First-principles data

HSE06@PBE gives the (010) surface of MgZnO2 (C2/m) (4.6 Å film) (remark: doubtful: the step to a band edge, which was taken from another method's bands, may not hold here) an electron affinity χ of 4.09 eV.

PBE+D3(BJ) gives a (11-20)-oriented BInP2 surface (P3m1) (7.3 Å film) an electron affinity χ of 4.24 eV.

HSEsol gives a (001)-oriented rutile titania surface (5.9 Å film) an electron affinity χ of 3.71 eV. Experimentally, TiO2 (rutile, P42/mnm) has an electron affinity of 3.9 eV (approximate).

GGA-PBE predicts that a (10-10)-oriented cinnabar-type mercuric telluride surface (15.1 Å film) has an electron affinity χ of 4.28 eV. When HgTe (F-43m) is measured, the electron affinity is 5.5 eV.

RPBE gives the (11-20) surface of GeS (R3m) (3.8 Å film) an electron affinity χ of 3.74 eV. In experiments on GeS (Pnma), the electron affinity is 4.11 eV (photoemission ionisation energy minus band gap).

r2SCAN+D4 gives the (101) facet of bismuth oxyselenide (Bi2O2Se) (I4/mmm) (3.7 Å film) an electron affinity χ of 3.28 eV.

DFT-LDA gives the (11-20) surface of AuInTe2 (P3m1) (6.9 Å film) an electron affinity χ of 4.35 eV.

r2SCAN meta-GGA predicts that the (110) surface of chalcopyrite AgGaS2 (I-42d) (10.0 Å film) has an electron affinity χ of 4.10 eV.